DFT results

Compound & Space group & Case & lab value & Method & Remark & Magnetization M [μB/atom] \\
\hline
FePd₂Cu & P4/mmm, tetragonal & +1.5% uniaxial strain along [001], other dimensions held & - & r²SCAN+rVV10 & - & 0.94 \\
Ba₂RuTlO₆ & Fm-3m, cubic & on the lattice of Ba2RuAlO6 & - & v2-sregTM & - & 0.30 \\
Heusler FeCo₂Ge & - & +1.6% uniaxial strain along [111] & unstrained FeCo2Ge (full-Heusler, Fm-3m): saturation moment per atom 1.435 μB & DFT (LDA) & - & 1.31 \\
SrMn₂Sb₂ & P-3m1, trigonal & +2% biaxial strain in the (0001) plane & - & r²SCAN+SOC & not the ground state & 1.81 \\
Mo₂Sn₂PtS₁₀ & P-3m1, trigonal & - & - & DFT-PBEsol & - & 0.00 \\
MnTe₂ & P-3m1, trigonal & - & - & LDA (VWN) & - & 1.00 \\
Sr₂MnO₃ & Immm, orthorhombic & +1% uniaxial strain along [010], other dimensions held & - & MS1 & - & 0.55 \\
MnPtBr₆ & R-3, rhombohedral & - & - & DFT-r2SCAN & not the ground state & 0.62 \\
NiAu & P4/nmm, tetragonal & - & - & WC & - & 0.24 \\
Pt₈NiAu & P4/m, tetragonal & - & - & DFT-r2SCAN & doubtful & 0.23 \\
PbFeO₃ & Pm-3m, cubic & - & - & HSE12 & - & 0.80 \\
Sr₂LaFeO₆ & Fm-3m, cubic & - & - & PBEsol+U & not the ground state & 0.30 \\
MgVO₃ & Cmcm, orthorhombic & -0.8% biaxial strain in the (100) plane & - & revTPSS & - & 0.20 \\
W₃Fe₅ & P4/mmm, tetragonal & - & - & DFT-PBEsol & - & 1.13 \\
MnO & P42/mmc & - & - & OFR2 & not the ground state & 1.68 \\
NbFe₅ & F-43m, cubic & at 6 GPa & - & PBEsol+SOC & - & 1.57 \\
HfV₂S₆ & P-31m, trigonal & - & - & DFT (LDA) & - & 0.19 \\
Ta₂CrMnCo₂ & C2/m, monoclinic & - & - & DFT-PBEsol & - & 0.07 \\
Na₂Rh & Fm-3m, cubic & - & - & DFT-PBEsol & - & 0.24 \\
MnGaAl2 & I4/mmm & - & - & DFT-r2SCAN & - & 0.60 \\
SrCoS₂O₈ & C2/m, monoclinic & on the lattice of BaCoS2O8 & - & MGGAC & - & 0.25 \\
CrZnAl₂ & I-4m2, tetragonal & on the lattice of WZnAl2 & - & DFT-r2SCAN & - & 0.62 \\
TiIrCoAl & F-43m, cubic & at 16 GPa & - & DFT-PBEsol & - & 0.25 \\
CsCl-type CoSi & Pm-3m, cubic & +2.25% shear strain between [001] and [110] & - & r²SCAN+rVV10 & - & 0.46 \\
Hf₃FeRh₂ & P4/mmm, tetragonal & - & - & r²SCAN+SOC & doubtful & 0.22 \\
MnOs2Al3 & Cmmm & - & - & DFT-PBEsol & - & 0.00 \\
CoNi3Fe2 & P2/m & - & - & DFT-r2SCAN & - & 1.64 \\
NaOsO3 & R-3c & - & - & DFT-r2SCAN & - & 0.00 \\
Fe6SiGe2 & P-62m & - & - & optB88-vdW & - & 1.33 \\
Gd2Si2O7 & C2/m & +1.5% biaxial strain in the (100) plane & - & DFT-r2SCAN & - & 1.27 \\
CaCrMnP₂ & I-4m2, tetragonal & +1.5% biaxial strain in the (100) plane & - & BLYP & - & 0.60 \\
BaCo₂F₆ & P-31m, trigonal & +2.4% uniaxial strain along [11-20], other dimensions held & - & AM05+U & - & 0.67 \\